Calculations on CsCl-type ruthenium aluminide with r²SCAN yield a bulk modulus of 222 GPa. Experimentally, RuAl (Pm-3m) has a bulk modulus of 208 GPa.
Calculations on C1 Si2 (P3m1, no. 156) with MS2 (remark: doubtful: it includes the strain energy of another functional's geometry) yield a formation energy of 0.28 eV/atom.
Calculations on Br2 Cl3 Cs2 I1 Pb2 (Pmm2, no. 25) (biaxial ε∥ = +1%, (001) plane) with GGA-PBEsol yield a hole mass (harmonic mean over directions) of 0.193 m_e, an energy relative to the unstrained cell of 1.106 meV/atom and a mean in-plane stress, positive in tension of 0.445 GPa.
With r²SCAN, we obtain for HfZrTi2N4 (Pmmm) a lowest optical phonon at the zone centre (negative if imaginary) of 104.2 cm⁻¹.
Calculations on alpha-quartz silica (P3221, no. 154) (+1% uniaxial strain parallel to [0001]) with MACE-MPA-0 (machine-learned potential) yield an energy relative to the unstrained cell of 0.375 meV/atom and a uniaxial stress, positive in tension of 0.907 GPa.
With WC, we obtain for titanium phosphide (TiP) (Fm-3m, no. 225) a density of states within about 0.2 eV of the Fermi level of 0.659 states/eV per atom and a mean Fermi velocity of 5.039 10⁵ m/s.
Calculations on Ho3 N4 Sc1 (Pm-3m, no. 221) with GGA-PBEsol (remark: not the ground state) yield a volume of 13.2 Å³/atom.
With GFN1-xTB (tight binding), we obtain for ST12 germanium (+1.2% uniaxial strain parallel to [110]) a volume of 22.5 Å³/atom. In the lab, unstrained Ge (P43212) shows a volume of 20.45 Å³/atom (diffraction).
Calculations on NiSi2 (Fm-3m) with SevenNet-l3i5 (machine-learned potential) yield a longitudinal speed of sound in a polycrystal of 6.120 km/s, a transverse speed of sound in a polycrystal of 1.901 km/s and an elastic Debye temperature of 271.5 K.
With LDA, we obtain for Cd1 Mg2 Se8 Sn5 (Pm, no. 6) a formation energy of -0.50 eV/atom.
With GGA-PBEsol, we obtain for Co2Ag2AlAs (P3m1) (+4.5% uniaxial strain along [0001]) (remark: doubtful) a net magnetic moment of 0.00 μB/atom.
With GGA-PBE, we obtain for gamma-zirconium monohydride (P42/mmc, no. 131) (under an applied pressure of 12 GPa) a change in volume of -8.537 %.
Calculations on D019 Ti3Ga (+1.5% biaxial strain in (0001), no Poisson relaxation) with GGA-PBEsol yield a lowest optical phonon at the zone centre (negative if imaginary) of 130.7 cm⁻¹.
Calculations on Ca2 H6 Os1 (Fm-3m, no. 225) (biaxial ε∥ = -1%, (110) plane) with GGA-PBE yield a lowest optical phonon at the zone centre (negative if imaginary) of 163.3 cm⁻¹.
With PET-OMAD-S (machine-learned potential), we obtain for HfSiC2 (R3m) a volume of 13.0 Å³/atom.
Calculations on Ba2 O6 Ti1 Zr1 (P4/mmm, no. 123) (+1% uniaxial deformation along [001], cell otherwise fixed) with GGA-PBEsol yield a mean distance to the nearest neighbour of 2.183 Å, a shortest distance from O to its first shell of neighbours of 1.958 Å and a longest distance from O to its first shell of neighbours of 2.153 Å.